Simulation summary

At the r2SCANh level, cubic antimony(III) oxide shows a theoretical E$_g$ of 4.35 eV. When it is measured, the band gap is 4.2 eV (senarmontite).

At the r²SCAN level, HfBaN$_2$ (space group P4/nmm) shows a theoretical E$_g$ of 1.66 eV. Experimentally, it has a band gap of 2.17 eV (polycrystal, optical absorption edge).

At the r²SCAN level, M'-type yttrium tantalate shows a theoretical E$_g$ of 4.59 eV. Experimentally, YTaO4 (P2/c) has an optical gap of 5.1 eV (at an unstated temperature, from absorption and luminescence, on a powder).

At the DD-r2SCANH with spin-orbit coupling level, ferroelectric lithium tantalate shows a theoretical E$_g$ of 6.09 eV. As measured, it has a band gap of 4.7 eV.

At the GW (G₀W₀@r2SCAN) level, CaO$_3$ (space group Aea2) shows a theoretical E$_g$ of 6.03 eV.

At the GW (G₀W₀@r2SCAN) level, warwickite MgScO$_4$B shows a theoretical E$_g$ of 7.79 eV.

According to r²SCAN, NiGd (space group Cmcm) has a theoretical E$_g$ of 0.00 eV.

According to HSE06, LiAlSi2O6 (space group C2/c) has a theoretical E$_g$ of 7.54 eV.

According to G0W0 with spin-orbit coupling, MgBi$_2$O$_4$ (space group C2/m) has a theoretical E$_g$ of 3.51 eV.

At the r²SCAN level, Zn$_6$RhCa$_2$ (space group R-3m) shows a theoretical E$_g$ of 0.00 eV.

According to HSE06+D3, SnClF (tin(II) chloride fluoride) (space group Pnma) has a theoretical E$_g$ of 4.21 eV.

According to HSE06, InHgCuTe$_3$ (space group C222$_1$) has a theoretical E$_g$ of 0.65 eV.

According to HSE06, ZnCu$_2$SiSe$_2$S$_2$ (space group C2) has a theoretical E$_g$ of 2.05 eV.

According to DD-r2SCANH with spin-orbit coupling, NaRbO (space group P4/nmm) has a theoretical E$_g$ of 5.21 eV.

According to r2SCANh, scheelite-type BaWO4 (space group I41/a) has a theoretical E$_g$ of 6.17 eV.

According to TASK, wurtzite-stannite MgCu$_2$SiS$_4$ has a theoretical E$_g$ of 3.00 eV. When MgCu2SiS4 (Pmn21) is measured, the optical gap is 3.2 eV (at an unstated temperature, by diffuse reflectance).

At the r²SCAN level, Mn$_2$RbSe$_4$ (space group P2/m) shows a theoretical E$_g$ of 0.00 eV.

At the G0W0 with spin-orbit coupling level, PbBrF (space group P4/nmm) shows a theoretical E$_g$ of 4.05 eV.

According to r2SCAN+rVV10, Sr$_2$CeO$_4$ (distrontium cerate) (space group Pbam) has a theoretical E$_g$ of 2.55 eV.

At the HSE06 level, ordered CdTe$_{0.25}$Se$_{0.5}$S$_{0.25}$ (space group I-42m) shows a theoretical E$_g$ of 1.56 eV.

According to HSEsol, Ag$_2$BeSiTe$_4$ (space group I$\bar{4}$2m) has a theoretical E$_g$ of 0.82 eV.

According to HSE06, Sc2TlP (space group R-3m) has a theoretical E$_g$ of 0.00 eV.

According to HSE06, MgTl$_4$Cl$_6$ (space group Im-3m) has a theoretical E$_g$ of 3.71 eV.

According to r²SCAN, SnGa$_2$Te (space group I-42d) has a theoretical E$_g$ of 0.25 eV.